Computed values

DFT-LDA predicts that an orthorhombic bismuth manganese trioxide(100) slab (film 11.2 angstroms in thickness) has a DOS near EF (about ±0.2 eV) of 0.150 states/eV per atom, a spin polarization near the Fermi level of 100 % and a maximum local spin moment of 3.567 μ_B. HSE06 hybrid DFT predicts that a neutral vacant O site in Ba2CuO2F2 (I4/mmm) (supercell of 35 atoms) has a DOS near EF (about ±0.4 eV) of 0.069 states/eV per atom. HSE06 hybrid DFT gives a neutral vacant Zr site in ZrWMoN2 (Cc) (supercell of 30 atoms) a DOS near EF (about ±0.4 eV) of 0.298 states/eV per atom. r2SCAN meta-GGA predicts that NiCu (P63/mmc) has a DOS near EF (about ±0.4 eV) of 1.065 states/eV per atom. r2SCAN+rVV10 predicts that a neutral Mg vacancy (site 1 of 2) in MgZnO2 (Pmc21) (32-atom cell) has a calculated largest spacing between adjacent energy levels near the Fermi level of 1.767 eV and a calculated HOMO-LUMO energy gap ΔEHL of 0.000 eV. As measured, MgZnO2 (alloy, P63mc) has a band gap of 4.5 eV (film). r2SCAN+SOC gives a sheet of GeTe (R-3m) (2 layers) an ionisation energy of 4.15 eV. r2SCAN meta-GGA gives In6Ga6As11P (Amm2) a polycrystalline longitudinal sound velocity of 4.284 km/s, a polycrystalline shear wave velocity of 2.241 km/s and a θD from the mean sound velocity of 250.1 K. vdW-DF2 predicts that gamma-H4NBr (P4/nmm) has an atomic volume of 11.8 Å^3/atom. Experimentally, it has a volume of 11.70 Å³/atom (diffraction).